spinel HgIn2S4 was studied in DFT-HSE06, where its theoretical band-gap energy equals 1.45 eV. When it is measured, the band gap is 1.67 eV (10 K, optical transmission).
Within revPBE, half-Heusler TiCoSb is found to have a magnetic moment of 0.00 μB/atom.
rock-salt BaTe was studied in DFT (LDA), where its ΔE_f equals -1.81 eV per atom. As measured, it has a formation enthalpy of -266 kJ/mol, or -1.38 eV/atom (NaCl type (B1), 298 K).
orthorhombic Pd2Al (Pnma) was studied in PBE0, where its lattice constant a equals 5.437 angstrom, its unit-cell edge length b equals 4.052 angstrom and its c-axis lattice parameter equals 7.814 angstrom.
Within DFT-r2SCAN, monoclinic GeP is found to have an average volume per atom of 22.8 Å³ per atom. Measurements on GeP (C2/m) find a volume of 20.75 Å³/atom (90 K, diffraction).
Within optB86b-vdW, 2H-SnS2 (remark: without LO-TO splitting) is found to have a highest phonon wavenumber at q = 0 (without LO–TO splitting) of 330 1/cm. As measured, it has a highest zone-centre phonon of 339 cm⁻¹ (single crystal, room-temperature far-infrared reflectivity).
cubic SiI4 (Pa-3) was studied in DFT-r2SCAN, where its average volume per atom equals 46.6 Å³ per atom. When SiI4 (Pa-3) is measured, the volume is 42.98 Å³/atom (diffraction).
Within revTPSS, hexagonal Zn2Mo3O8 (P63mc) is found to have a theoretical minimum vertical gap between the valence and conduction bands of 1.76 eV. Experiment gives it a smallest direct gap of 1.9 eV (single crystal, photoelectrochemical photocurrent spectrum).
Within HSE06+D3, trigonal Rb2ZrF6 (P-3m1) (remark: the highest polar mode's) is found to have an ω_TO(Γ) of 504 1/cm.
CsGdZnTe3 (Cmcm) was studied in revPBE+D3, where its theoretical minimum vertical gap between the valence and conduction bands equals 0.98 eV. As measured, it has a band gap of 2.12 eV (orthorhombic, approximate).
Within DFT-PBEsol, spinel CuRh2S4 (Fd-3m) is found to have an average volume per atom of 16.4 Å³ per atom. Experiment gives it a volume of 16.76 Å³/atom (diffraction).
Within r2SCAN+D4, 3R-CuInO2 is found to have a theoretical band-gap energy of 0.71 eV.